Computed values

LDA predicts that Ga$_2$CuIr$_2$MnTi$_2$ (space group P$\bar{4}$m2, #115) has a calculated VBM–CBM gap of 0.00 eV. r2SCAN+rVV10 predicts that Sr$_2$N$_2$Cl (space group C2/c, #15) (ε$_{biax}$ = -3% in the (001) plane) has a calculated VBM–CBM gap of 0.00 eV. GW (G₀W₀@LDA) gives CsH2I (space group Pmmn) (+2.4% biaxial strain in the (001) plane, other dimensions held) a calculated VBM–CBM gap of 6.48 eV. optB86b-vdW predicts that PbZr$_2$GeS$_6$Se$_2$ (space group Cm, #8) has a calculated VBM–CBM gap of 0.46 eV. HSE06+D3(BJ) gives MoSnS$_3$Te (space group P3m1, #156) (at p = 4 GPa) a calculated VBM–CBM gap of 0.00 eV. HSE06 gives A15 Mo3Sn (space group Pm-3n) (+0.8% biaxial strain in the (110) plane) a calculated VBM–CBM gap of 0.00 eV. HSE06 predicts that KLaZr2O6 (space group Imm2) has a calculated VBM–CBM gap of 5.28 eV. HSE06+D3 predicts that CdSr$_2$Br$_6$ (space group P$\bar{3}$1m, #162) (at p = 1.5 GPa) has a calculated VBM–CBM gap of 4.27 eV. MN12-SX gives 4H-elemental silver (space group P6$_3$/mmc, #194) a calculated VBM–CBM gap of 0.00 eV. Experimentally, Ag (Fm-3m) has a band gap of 0 eV (a metal, no gap). HSE06 gives GaPdY$_2$ (space group P4/mmm, #123) a calculated VBM–CBM gap of 0.00 eV. HSE06 predicts that ZnFrI$_3$ (space group P6$_3$/mmc, #194) has a calculated VBM–CBM gap of 2.90 eV. HSE06 predicts that Sn$_2$Ni$_2$BaO$_7$ (space group I4/mmm, #139) (remark: not the ground state) has a calculated VBM–CBM gap of 2.49 eV.